Computed values

formula & symmetry & system & theory & remark & result & measured \\
\hline
Ge$_2$Pb$_9$C & P3m1, trigonal & - & PET-MAD-S 1.6 (machine-learned potential) & - & c$_{44}$ 11.08 GPa & - \\
FeNiB & Ima2, orthorhombic & +2.4% axial strain in the [010] direction & PBEsol & - & average volume per atom 8.7 Å³ per atom & - \\
Tl$_3$CoF$_6$ & I4/mmm, tetragonal & - & PBE+U & - & net spin moment 0.00 μB/atom & - \\
SiGe$_2$C & P$\bar{6}$m2, hexagonal & - & PBE & doubtful: differences from other cells or methods may come from unequal k-meshes, smearings or other settings; without LO-TO splitting & highest optical phonon frequency at Γ 814 cm^-1 & - \\
YNi$_2$B & P6$_2$22, hexagonal & - & PBE & - & average volume per atom 13.5 Å³ per atom & - \\
MgSnCSe & R3m, rhombohedral & -0.8% axial strain in the [11$\bar{2}$0] direction & PBEsol & - & lowest zone-center optical phonon frequency (negative if imaginary) 94.42 cm^-1 & - \\
MgLuIn$_3$Tl$_3$ & P$\bar{4}$m2, tetragonal & -0.5% (001) biaxial strain & r2SCAN & - & near-Fermi-level density of states (DOS, window half-width ≈ 0.2 eV) 0.461 states/eV per atom & - \\
LaScO$_3$ & R$\bar{3}$c, rhombohedral & at 2 GPa & SCAN & - & calculated band-gap energy 4.67 eV & LaScO3 (Pnma) at ambient pressure: band gap 6.0 eV (onset of optical conductivity) \\
HfN & Fm$\bar{3}$m, cubic & at the lattice parameters of TiN & MACE-MPA-0 (machine-learned potential) & - & arithmetic mean of the Voigt and Reuss shear moduli 227.2 GPa; E$_{VRH}$ 602.4 GPa; c$_{11}$ 1151 GPa; c$_{12}$ 288.0 GPa; c$_{44}$ 143.4 GPa; polycrystalline Poisson's ratio ν (Hill average) 0.326 & unstrained HfN (cubic, Fm-3m): Poisson's ratio 0.25; unstrained HfN (fcc, Fm-3m): Young's modulus 530 GPa; unstrained HfN (rock salt, Fm-3m): shear modulus 174 GPa \\
NaLiGa$_2$Se$_4$ & C222$_1$, orthorhombic & +0.5% axial strain in the [010] direction & PBEsol & - & cell length a 9.197 Å; lattice parameter b 9.697 Å; unit-cell parameter c 9.160 Å; density ρ 3.945 g/cm^3; avg. NN distance r$_{NN}$ 2.463 Å; min. Li–1NN distance 2.556 Å & - \\
Mg$_2$PbZnTe$_4$ & R3m, rhombohedral & - & PBE0 & - & calculated minimum vertical band gap 2.799 eV & - \\
Ti$_4$NbN$_5$ & R$\bar{3}$m, rhombohedral & -1.5% axial strain in the [0001] direction & GFN1-xTB (tight binding) & - & average volume per atom 8.5 Å³ per atom & - \\
SrBaHf2O6 & Cmmm, #65 & on the lattice of SrBaTi2O6 & PBE & - & avg. NN distance r$_{NN}$ 2.155 Å; average distance from the Hf site to its 6 nearest neighbors 2.001 Å & - \\
CsKI2 & P-3m1 & - & PBEsol & - & c$_{13}$ 8.55 GPa; c$_{33}$ 22.23 GPa; c$_{44}$ 8.32 GPa; polycrystalline Poisson's ratio ν (Hill average) 0.311; polycrystalline longitudinal sound velocity 2.260 km s⁻¹; speed of sound (shear waves, polycrystal) 1.183 km s⁻¹ & - \\
LiAlSn$_2$P$_4$ & I$\bar{4}$, tetragonal & - & PBE+D3(BJ) & - & hole effective mass (harmonic mean over directions) 0.294 m_e & - \\
Ni$_3$AuGe$_6$ & R$\bar{3}$m, rhombohedral & - & PBE & - & cell length a 3.964 Å; unit-cell parameter c 35.80 Å & - \\
cubic ZnS & - & - & r2SCAN & without LO-TO splitting & highest optical phonon frequency at Γ 271 cm^-1 & highest zone-centre phonon 277 cm⁻¹ (Raman scattering at room temperature) \\
Ni3Ga2Sn2 & Cm & - & r2SCAN+rVV10 & - & near-Fermi-level density of states (DOS, window half-width ≈ 0.2 eV) 0.453 states/eV per atom & - \\
YSc$_2$InN$_4$ & R3m, rhombohedral & -3.6% (0001) biaxial strain & PBEsol & - & hole effective mass (harmonic mean over directions) 0.401 m_e; E(ε) − E(0) 46.52 meV atom⁻¹; ⟨σ$_∥$⟩ (tension positive) -17.55 GPa & - \\
Nb2CSi & Pmmn & at 16 GPa & PBE & - & average volume per atom 13.3 Å³ per atom & - \\
RuCo$_{11}$ & Pmm2, orthorhombic & -3% (001) biaxial strain & PBE & - & near-Fermi-level density of states (DOS, window half-width ≈ 0.4 eV) 1.093 states/eV per atom; spin polarization ratio near the Fermi energy -29.45 %; maximum local spin moment 1.678 μ_B; ⟨σ$_∥$⟩ (tension positive) -13.33 GPa & - \\
BaCaRu$_2$O$_6$ & I$\bar{4}$2m, tetragonal & - & MACE-MPA-0 (machine-learned potential) & - & lowest zone-center optical phonon frequency (negative if imaginary) -103.0 cm^-1 & - \\
In$_2$GaAlP$_4$ & Fmm2, orthorhombic & - & vdW-DF & - & average volume per atom 24.8 Å³ per atom & - \\
AuBr & Fm-3m & - & MACE-MPA-0 (machine-learned potential) & - & c$_{11}$ 46.95 GPa; c$_{12}$ 54.40 GPa; c$_{44}$ 7.07 GPa & - \\
Nb2MnFe & P4/mmm & on the lattice of V2MnFe & vdW-DF-C09 & - & net spin moment 0.11 μB/atom & - \\
WBiI & P-6m2 & - & LDA (VWN) & - & calculated band-gap energy 0.00 eV & - \\
CdGa$_2$As$_2$ & Cmmm, orthorhombic & - & r2SCAN+D3(BJ) & - & cell length a 3.786 Å; lattice parameter b 19.50 Å; unit-cell parameter c 2.731 Å; density ρ 6.616 g/cm^3; avg. NN distance r$_{NN}$ 2.619 Å; min. Ga–1NN distance 2.591 Å & - \\
SnSi$_4$Ge$_5$ & I$\bar{4}$m2, tetragonal & +2% strain along [001], no Poisson relaxation & PBEsol & - & E(ε) − E(0) 3.262 meV atom⁻¹; σ$_{uniaxial}$ (tensile > 0) 2.432 GPa & - \\
cubic perovskite PbSnO$_3$ & - & - & SCAN & doubtful & hole effective mass (harmonic mean over directions) 1.440 m_e & - \\
Zr$_3$Si$_3$N$_8$ & Pm, monoclinic & - & PBEsol & - & average volume per atom 13.2 Å³ per atom & - \\
Au3P & P-3m1 & - & PBEsol & - & calculated band-gap energy 0.00 eV & - \\
Nb$_2$Cr$_2$CN & P4mm, tetragonal & +3% axial strain in the [100] direction & r2SCAN+rVV10 & - & near-Fermi-level density of states (DOS, window half-width ≈ 0.2 eV) 0.439 states/eV per atom & - \\